DFT results

According to DFT (LDA), Hf2MoRu (space group P4/mmm) has a density of states within about 0.2 eV of the Fermi energy of 0.793 states/eV per atom and a Fermi-surface average of v$_{F}$ of 5.155 10⁵ m/s.
At the r2SCAN+D3(BJ) level, Sc2ZnSnO6 (space group R3) (remark: without LO-TO splitting) shows an ω$_{max}$(Γ) of 657 cm^-1.
At the DFT-PBEsol level, ZnInGaSeS2Te (space group P1) shows a polycrystalline longitudinal elastic wave velocity v$_{l}$ of 3.694 km/s, a transverse sound velocity v$_{t}$ of the polycrystalline aggregate of 2.074 km/s and a Debye temperature from elastic constants of 234.1 K.
At the PBEsol+SOC level, NaLiSe (space group F$\bar{4}$3m) shows an effective mass of electrons of 0.25 m₀.
At the DFT-HSE06 level, CaCrMnP$_{2}$ (space group I$\bar{4}$m2) (-3% biaxial strain in the (100) plane) shows a volume of 17 A^3/atom.
At the DFT-HSE06 level, MgBeSe2 (space group Pmc21) shows a calculated band gap of 3.9 eV.
According to DFT-PBEsol, PdAuNiSn (space group P3m1) (on the lattice of InAuNiSn) has a basal-plane ρ$_{e}$-ph at 300 K of 16.76 uOhm cm, a phonon-limited electrical resistivity ρ$_{c}$ at 300 K of 23.21 uOhm cm, a dimensionless electron–phonon coupling λ$_{el}$-ph of 0.360 and an electron mean free path at 300 K of 7.551 nm.
According to DFT-r2SCAN, Cd4SnGeO8 (space group C2/m) (+1.5% biaxial strain in the (010) plane, other dimensions held) (remark: without LO-TO splitting) has an ω$_{max}$(Γ) of 613 cm^-1.
At the DFT-HSE06 level, CaY2P (space group R-3m) shows a density of states within about 0.2 eV of the Fermi energy of 0.746 states/eV per atom and a Fermi-surface average of v$_{F}$ of 2.752 10⁵ m/s.
At the r2SCAN+SOC level, CaAgSi$_{3}$ (space group I4mm) shows a density of states within about 0.2 eV of the Fermi energy of 0.202 states/eV per atom.
According to DFT-PBEsol, gamma-Si$_{3}$N$_{4}$ (+1.6% uniaxial strain along [001]) has a calculated minimum vertical band gap of 3.161 eV. Experiment gives unstrained Si3N4 (c (cubic), Fd-3m) a band gap of 4.8 eV.
According to DFT-HSE06, Mg$_{2}$CdZnTe$_{4}$ (space group Cm) has a mean Cd–neighbor distance (4 nearest neighbors) of 2.824 Å and a mean Mg–neighbor distance (4 nearest neighbors) of 2.792 Å.
At the DFT-HSE06 level, Nb$_{2}$V$_{3}$Al (space group R$\bar{3}$m) (-2.4% biaxial strain in the (11-20) plane) (remark: without LO-TO splitting) shows an ω$_{max}$(Γ) of 486 cm^-1.
According to PET-OMat-S (machine-learned potential), V$_{2}$Mo$_{3}$ (space group R$\bar{3}$m) has an arithmetic mean of the Voigt and Reuss shear moduli of 74.52 GPa, an isotropic Young's modulus in the Voigt–Reuss–Hill (VRH) scheme of 201.4 GPa, an elastic constant C$_{11}$ of 320.5 GPa, an elastic constant C$_{12}$ of 171.0 GPa, an elastic constant C$_{13}$ of 188.8 GPa and an elastic constant C$_{33}$ of 296.4 GPa.
According to PET-OMAD-S (machine-learned potential), AlTaGe (space group P4/nmm) has an arithmetic mean of the Voigt and Reuss shear moduli of 41.71 GPa, an isotropic Young's modulus in the Voigt–Reuss–Hill (VRH) scheme of 112.8 GPa, an elastic constant C$_{11}$ of 142.6 GPa, an elastic constant C$_{12}$ of 131.1 GPa, an elastic constant C$_{13}$ of 80.90 GPa and an elastic constant C$_{33}$ of 295.1 GPa.
According to optB88-vdW, cubic BaZrO$_{3}$ (space group Pm$\bar{3}$m) (-2% uniaxial strain along [001]) has a volume of 15 A^3/atom. Experiment gives unstrained BaZrO3 (Pm-3m) a volume of 14.73 Å³/atom (diffraction).